Simulation summary

Compound  Space group  Method  Remark  Computed bandgap energy [eV]  observed
Ag3Nb7O19  P63/m  r2SCAN+rVV10  -  1.58  -
Tb3Ni4Si4  Immm  r²SCAN  4f levels left out  0.00  -
CBTS (BaCu2SnS4)  P3121  an optimally tuned hybrid with spin-orbit coupling  -  1.81  band gap 1.96 eV (powder)
Tl4ThSe4  C2/m  HSE06+D3  -  1.62  -
Ba3CoO5  I4/mcm  HSE06  -  2.06  -
Pb3Zn3V2TeO14  P321  HSE06  -  4.42  band gap 3.68 eV (trigonal)
Sc4SbS3  R-3m  r2SCAN+rVV10  -  0.00  -
monoclinic indium germanate  -  DD-r2SCANH with spin-orbit coupling  -  5.20  band gap 4.43 eV
Ho4HfIr5  P4/mmm  r²SCAN  4f levels left out  0.00  -
tarbuttite (zinc hydroxyphosphate)  -  DD-r2SCANH with spin-orbit coupling  -  7.40  -
CsAsTeO6  P312  DD-RSH-CAM with spin-orbit coupling  -  7.14  -
In2AlAs3  I-4m2  G0W0 with spin-orbit coupling  -  1.12  -
gallium arsenate (GaAsO4)  C2221  HSE06  -  5.44  -
AgPO4  C2/c  HSE06  -  2.45  -
Cu2ZnSnTeSe3  Cm  HSE06  -  0.50  -
ZnBe2Te3  Imm2  HSE06  -  2.64  -